evGW@r2SCAN run on ZnMg₂O₃ in P-6m2, (0001) plane strained biaxially by +2% finished: calculated smallest direct gap = 5.448 eV
HISS+SOC run on AlIn₆As₆Sb in R3m, under 1 GPa pressure (remark: doubtful: the gap is so narrow that the bands may be crossed or inverted) finished: calculated smallest direct gap = 0.122 eV
N12-SX run on SnGe7Si4 in P1 finished: calculated smallest direct gap = 1.079 eV
DD-RSH-CAM run on PbCs₂Br₄ in C2/m, (010) plane strained biaxially by +1% finished: calculated smallest direct gap = 5.225 eV
GW (G0W0 from PBEsol) run on tetragonal PbTiO3 in P4mm, +1% uniaxial strain along [100] finished: calculated smallest direct gap = 3.818 eV
HSE06+D3(BJ) run on 1T-HfSe2 in P-3m1, -1.6% uniaxial strain along [11-20] finished: calculated smallest direct gap = 1.903 eV, energy relative to the unstrained cell = 2.553 meV/atom, uniaxial stress, positive in tension = -2.141 GPa [measured: unstrained HfSe2 (1T, P-3m1): smallest direct gap 2.02 eV (reflectivity)]
hybrid DFT (HSE06) run on CdS in P4₂/mnm finished: calculated smallest direct gap = 2.295 eV [measured: CdS (greenockite, P63mc): band gap 2.4 eV]
AM05 run on In2Al3As3P2 in R3m finished: calculated smallest direct gap = 1.252 eV
PBEsol+D3 run on Ga₂InP₂As in I-4m2, under 1.5 GPa pressure finished: calculated smallest direct gap = 0.814 eV
PBE0 run on Zn₂BeOTe₂ in P6₃mc finished: calculated smallest direct gap = 1.083 eV
hybrid DFT (HSE06) run on Cs4Na4PoTe3 in I4mm finished: calculated smallest direct gap = 2.661 eV
M08-SO run on IrNbSi in F-43m finished: calculated smallest direct gap = 4.316 eV